First-principles data

[WC] CuMnP [P4/nmm] (remark: doubtful: it includes the strain energy of another functional's geometry): E_form = -0.29 eV per atom
[WC] NbWAl6 [P4/mmm], pressurized to 16 GPa: calculated energy band gap = 0.00 eV
[DFT (PBEsol)] NbWO5 [I4mm], pressurized to 3 GPa: mean atomic volume = 17.9 Å³/atom
[SCAN] LaTe [P63/mmc], on the lattice of YTe (remark: doubtful): average vF = 3.518 10⁵ m/s
[DFT-LDA] Sc3TiN4 [Pm-3m] (remark: doubtful: it includes the strain energy of another functional's geometry): E_form = -2.36 eV per atom
[DFT-LDA] silica [P1]: calculated energy band gap = 6.89 eV; vs experiment: SiO2 (quartz, P3121): band gap = 9.0 eV (approximate)
[DFT-LDA] SnGe2Se3 [C2/m], +2.25% biaxial strain in the (010) plane, other dimensions held: strain energy per atom = 10.48 meV/atom, average in-plane stress (tensile positive) = 3.095 GPa
[DFT (PBE)] SbNbSe4 [Cmmm]: unit-cell parameter a = 9.223 Å, cell length b = 9.348 Å, unit-cell edge length c = 3.822 Å, D_calc = 5.348 g cm⁻³, mean NN distance = 2.623 Å
[CHGNet 0.3.0 (machine-learned potential)] niobium diselenide, two-dimensional crystal: lowest zone-center optical phonon frequency (negative if imaginary) = 77.48 cm⁻¹
[DFT (PBE)] In2Al2NSb3 [Pmm2]: calculated energy band gap = 0.00 eV
[DFT (PBE)] PbVGe2 [R3m] (remark: not the ground state): total magnetic moment per atom = 0.58 μ_B/atom
[AM05] diamond-cubic Ge [Fd-3m] (remark: without LO-TO splitting): maximum zone-center phonon frequency (no LO-TO splitting) = 284 cm⁻¹; vs experiment: highest zone-centre phonon = 301 cm⁻¹ (Raman spectroscopy)
[DFT (PBE)] PdFeGaAl [P4mm] (remark: doubtful: it includes the strain energy of another functional's geometry): E_form = -0.47 eV per atom
[DFT (PBE)] NbS2, sheet, +1% biaxial strain in its plane (remark: doubtful: it includes the strain energy of another functional's geometry): strain energy per atom = -5.710 meV/atom
[PET-OMat-S (machine-learned potential)] Cu3Au-type HfRh3, pressurized to 5 GPa (remark: without LO-TO splitting): maximum zone-center phonon frequency (no LO-TO splitting) = 213 cm⁻¹
[DFT-LDA] face-centered cubic nickel: second-order elastic constant C11 = 360.8 GPa, second-order elastic constant C12 = 216.8 GPa, second-order elastic constant C44 = 166.2 GPa, Poisson's ratio (Voigt–Reuss–Hill average) = 0.305, aggregate compressional wave velocity VP = 6.582 km s⁻¹, polycrystalline shear wave velocity = 3.488 km s⁻¹; vs experiment: C11 = 250.8 GPa (single crystal, 298 K), C12 = 155 GPa (single crystal, mean of published measurements), C44 = 123.5 GPa (10 MHz pulse-echo), Poisson's ratio = 0.312 (293 K, unmagnetised, soft), longitudinal speed of sound = 6040 m/s, or 6.04 km/s (298 K), transverse speed of sound = 3 km/s (isotropic)
[HSE06@PBE] CsSr2AsCl2 [P-6m2], +2.25% shear strain between [0001] and [1-100]: calculated energy band gap = 1.17 eV
[PBE+D3(BJ)] matlockite-type SrFBr [P4/nmm], -3% uniaxial strain along [110]: average electron effective mass = 0.34 mₑ
[DFT (PBE)] ordered Ga0.5Al0.5Sb [Cm]: mean density of states in a window of roughly ±0.2 eV centred on EF = 0.407 states/eV per atom
[MACE-MPA-0+D3(BJ) (machine-learned potential)] pyrochlore yttrium hafnate [Fd-3m]: mean atomic volume = 13.0 Å³/atom
[DFT-LDA] SnCd2Se3 [I4/mmm]: mean atomic volume = 23.0 Å³/atom
[DFT (r2SCAN)] calcium iodide [Pnnm], ε_[010] = +1.6%, uniaxial: strain energy per atom = 0.610 meV/atom, longitudinal stress in uniaxial tension (+) or compression (−) = 0.295 GPa
[DFT (PBEsol)] ordered GeS0.5Se0.5, two-dimensional crystal (remark: without LO-TO splitting): maximum zone-center phonon frequency (no LO-TO splitting) = 312 cm⁻¹
[MACE-MPA-0 (machine-learned potential)] Mg4GeSiO8 [F-43m]: E_form = -2.69 eV per atom